formula	space group	case	theory	result	measured
BiAl7C32N16H32Br24	C2	-	DD-r2SCANH with spin-orbit coupling	calculated band gap 4.16 eV	-
Pt5SnP	P4/mmm, no. 123	(001)-oriented surface	r²SCAN	surface energy 0.97 J/m²	-
RbNb6Se8	P-3	(10-10) surface	the study of adsorption in HSE06 (starting from r2SCAN+rVV10's structures)	adsorption energy of CO by HSE06 -2.39 eV	-
gamma-Si3N4	Fd-3m	-	HSE	volume 8.2 Å³ per atom	Si3N4 (P63/m): volume 10.39 Å³/atom (200 K, diffraction)
Zr7Ta8WC16	P-1, no. 2	-	r²SCAN	volume 11.8 Å³ per atom	-
La2AlN3	C2/c, no. 15	-	r²SCAN	density 6.26 g/cm³; energy above competing phases -19 meV/atom; cohesive energy 5.89 eV/atom	-
DyRhZn	Pnma, no. 62	-	r²SCAN	volume 18.5 Å³ per atom	-
MnF2	Fm-3m	-	r²SCAN	calculated band gap 3.46 eV	MnF2 (phase not stated): band gap 9.9 eV (polymorph uncertain)
ZrGa3	Pm-3m	(111) surface	r2SCAN+rVV10	surface energy 0.86 J/m²	-
Ca2CdSe3	C2/c	-	DD-r2SCANH with spin-orbit coupling	calculated band gap 2.88 eV	-
ordered Mg2In2.5Ga0.5	P-1, no. 2	(10-2)-oriented surface	r²SCAN	work function 3.81 eV	-
Ba3SnN	Imma	-	r²SCAN	largest atomic moment 0.34 μB; magnetisation 0.01 T; size of the spin polarisation at Fermi level 39 %	-
Y3GaTe2	C2/m, no. 12	-	r2SCAN+rVV10	formation energy -1.34 eV per atom	-
Rh2ZnSi	Fm-3m, no. 225	(110)-oriented surface, slab: large	RPBE	adsorption energy of C by RPBE 2.855 eV	-
NaTiO(BO3)	Pnma, no. 62	-	r²SCAN	volume 10.1 Å³ per atom	-
BiScSe3	P21/m, no. 11	-	r²SCAN	volume 30.2 Å³ per atom	-